Simulation summary

According to GGA-PBE, Al$_{\mathrm{Si}}$ (next to 4 Ge) in ordered Si$_{0.5}$Ge$_{0.5}$ [Pm, #6] (1 in 16) has a lattice constant a of 6.557 Å, a lattice constant b of 3.940 Å, a lattice constant c of 6.873 Å, a mean distance from the doped site to its 4 nearest neighbours of 2.473 Å and a change in volume per atom of 0.626 %.
At the GGA-PBE level, the (100) surface of GaAlN2 [Pmn21] (6.3 Å film) shows a computed band gap of 2.20 eV.
According to GGA-PBE, a (010) slab of InGaS$_3$ [Cm, #8] (3.8 Å film) has an ionization energy of 6.20 eV.
At the GGA-PBE level, a neutral Tc vacancy in ReTcO6 [P4/mmm] (32-atom cell) (remark: doubtful) shows a density of states within about 0.4 eV of the Fermi level of 0.358 states/eV per atom.
According to GGA-PBE, Mo$_3$Ni$_2$ [C2/m, #12] has a density of states within about 0.4 eV of the Fermi level of 0.660 states/eV per atom.
At the GGA-PBEsol level, wurtzite InSb shows a volume of 35.1 Å³/atom. Experimentally, InSb (F-43m) has a volume of 33.85 Å³/atom (diffraction).
According to GGA-PBE, ordered Al$_{0.5}$In$_{1.5}$O$_3$ [R3, #146] has a formation energy of -1.88 eV/atom.
At the LDA level, the (010) surface of Al2GeSiO7 [Cm] (7.8 Å film) (remark: doubtful: it includes the strain energy of another functional's geometry) shows a surface energy of 1.91 J/m2.
According to PBE0@PBE, a (11-20) film of AlN (about 8 Å thick) has a computed band gap of 4.64 eV.
At the GGA-PBE level, WRuO4 [Cmmm] (under -2% of biaxial strain in the (010) plane ({110} on the underlying tetragonal axes)) shows a density of states within about 0.4 eV of the Fermi level of 0.458 states/eV per atom.
According to GGA-PBE, ordered In$_{0.5}$Ga$_{0.5}$Sb [C222, #21] has a volume of 26.8 Å³/atom.
According to r²SCAN, a (001) slab of AgCu$_2$Sn [Cmcm, #63] (6.6 Å film) has a work function of 4.56 eV.